Simulation summary

* VTaO4 (P-4m2), on the lattice of ScTaO4: r2SCAN meta-GGA max. atomic spin moment m_s 1.878 μB
* SiGa (I4̄m2, No. 119): r2SCAN meta-GGA cell length a 4.975 angstrom, c 2.717 angstrom, theoretical density 4.829 g/cm³, mean nearest-neighbor separation 2.579 angstrom, minimum distance from Ga to any other atom 2.579 angstrom
* CsRu2O6 (Fd-3m): WC near-Fermi-level density of states (DOS, window half-width ≈ 0.4 eV) 0.743 states/eV per atom
* L12 Co₃W: EAM (force field) volume per atom 12 Å³/atom [measured: Co3W (P63/mmc): volume = 11.69 Å³/atom (diffraction)]
* HfO2 (Pca21): DFT-LDA calculated band gap E_g 4.3 eV [measured: HfO2 (phase not stated): band gap = 6.0 eV (gate dielectric)]
* AlGa₂LuO₆ (Cm, No. 8): DFT (PBEsol) theoretical density 6.265 g/cm³, mean nearest-neighbor separation 1.872 angstrom, cell length a 10.93 angstrom, unit-cell parameter b 3.293 angstrom, c 6.763 angstrom, β (conventional cell) 107.8 deg
* Cd₄Zn₂SeTe₅ (Pmm2, No. 25), +1.6% biaxial strain in the (010) plane: DFT (PBEsol) directional harmonic mean hole mass ⟨1/m_h*⟩⁻¹ 0.133 m_0, E_strain 3.494 meV/atom, average in-plane stress (tensile positive) 1.226 GPa
* NaSbCl₂I₂ (P3m1, No. 156), at 3 GPa: PBE+D3(BJ) theoretical density 4.841 g/cm³, mean nearest-neighbor separation 2.876 angstrom, average nearest-neighbor distance at the 6-coordinate Na site 3.076 angstrom
* Bi₂Ag₂S₃Te₃ (Cm, No. 8): DFT (PBEsol) E_form 0.0 eV per atom
* ZrSc₂SrO₆ (P2₁/c, No. 14): DFT (PBE) average electron effective mass 1.27 m_0
* ZrN (P6₃/mmc, No. 194): MACE-MPA-0 (machine-learned potential) lowest q = 0 optical phonon frequency ν_opt (minus sign if imaginary) 171.9 cm-1
* fluorite-type CoSi₂: PET-MAD-S 1.6 (machine-learned potential) lowest q = 0 optical phonon frequency ν_opt (minus sign if imaginary) 301.8 cm-1
* TaW3 (Ama2), +1.5% uniaxial strain along [001]: DFT (PBE) cell length a 5.119 angstrom, unit-cell parameter b 7.192 angstrom, c 7.369 angstrom, theoretical density 17.93 g/cm³, mean nearest-neighbor separation 2.631 angstrom, shortest W–neighbor distance in the first coordination shell 2.559 angstrom
* 4H-SiC, -1% biaxial strain in the (11-20) plane: DFT (PBEsol) volume per atom 10 Å³/atom [measured: unstrained SiC (R3m): volume = 10.35 Å³/atom (diffraction)]
* ZnMgO₂ (Fd3̄m, No. 227): r2SCAN meta-GGA E_form -2.3 eV per atom
* InAu (P3m1, No. 156), -3% biaxial strain in the (0001) plane: DFT (PBE) relative change in the (0001) interplanar spacing 2.996 %